Simulation summary

Formula, Space group, System, observed, Functional, Remark, Theoretical band gap Eg [eV]
tetragonal ordered YSc0.5In0.5N2, P4/mmm, "(001) biaxial strain, ε∥ = -1.5%, ε⊥ = 0", -, LDA, -, 0.00
γ-GaSe, R3m, -, band gap = 2.0 eV, r2SCAN+D3(BJ), -, 1.43
monoclinic Sr4SbAs3H4, Cm, -, -, HSE06, -, 1.06
B-Ta2O5, C2/c, -1% biaxial strain parallel to (001), unstrained Ta2O5 (phase not stated): band gap = 4.0 eV, HSE06, -, 4.79
Ti2AlAg, P4/mmm, -, -, r2SCAN+D3(BJ)-ATM, -, 0.00
YPbO2Cl, I4mm, -, -, HSE06, -, 4.28
LaSCl, Pnma, -, -, HSE06, -, 2.73
orthorhombic CrVB2, Amm2, -, -, GAM, -, 0.00
tetragonal Cu4AgRh, P4/mmm, -, -, BEEF-vdW, -, 0.00
tetragonal SnBa4P, P4/mmm, with the lattice vectors of Sr4SnP, -, HSE06, -, 0.00
Pd2CuSn4, R-3m, +0.8% biaxial strain in the (10-10) plane, -, HSE06, -, 0.00
InAlP2, P-4m2, +3% biaxial strain in the (100) plane, "Al0.5In0.5P (alloy, F-43m): smallest direct gap = 2.69 eV (film, 5 K)", r2SCANh, -, 1.95
trigonal GaInScN3, P3m1, "ε_[0001] = +1.5%, uniaxial", -, BLYP, -, 1.41
orthorhombic ordered Mg0.75Hg0.25S, Cmmm, -, -, HSEsol, -, 1.05
YAuNi, Imma, on the lattice of YPtNi, -, r2SCAN, -, 0.00
monoclinic Ga4B2N4AsP, Cm, -, -, vdW-DF-cx, -, 0.96
orthorhombic Nb3TaCN, Imm2, -, -, HSEsol+SOC, -, 0.00
orthorhombic ordered Si0.5Ge0.5, Amm2, +3% shear deformation between [100] and [001], "Si0.5Ge0.5 (alloy, amorphous): optical gap = 1.43 eV (film, hydrogenated a-Si,Ge:H, about 50 at.% Ge, magnetron sputtered, Tauc plot)", HSE06, -, 0.82
trigonal Cd2MgO3, P-3m1, -0.75% biaxial strain parallel to (0001), -, M08-HX, -, 5.33
monoclinic AlScCs2Te4, C2, +1% biaxial strain parallel to (001), -, DD-r2SCANH, -, 3.62
BeCdSSe, Pmc21, -, -, RS-DDH, -, 3.17
monoclinic MoW2S5Se, Cm, -, -, GFN1-xTB (tight binding), doubtful: it relaxed to a cell whose proportions differ from the given one's by over 8%, 1.52
pyrite PtN2, -, -, -, GW (G₀W₀@r2SCAN), -, 2.19
TiMo4, R-3m, -, -, WC, -, 0.00
Hg7S6Se, R3m, on the lattice of Cd7S6Se, -, HSEsol+SOC, -, 0.00
BaSrLa2Au4Sn4, C2/m, -, -, HSE06, -, 0.00
orthorhombic ordered SnSe0.25Te0.75, Pmmm, with the lattice vectors of Pb4SeTe3, -, r2SCAN, -, 0.00
hexagonal LiO, P63/mmc, -, "optical gap = 3.0 eV (powder, 295 K, UV/Vis diffuse reflectance)", HSE06, -, 4.44
γ′-Co4N, -, "ε_[111] = +1%, uniaxial", -, r2SCAN, -, 0.00
CdCN2, R-3m, -, -, HSE06, -, 3.65
monoclinic ordered Ba1.5Sr0.5Ag2Se3, Cm, -1.5% biaxial strain parallel to (100), -, r2SCAN, -, 1.50
trigonal GaB3As3P, P3m1, -, -, HSE06, -, 0.00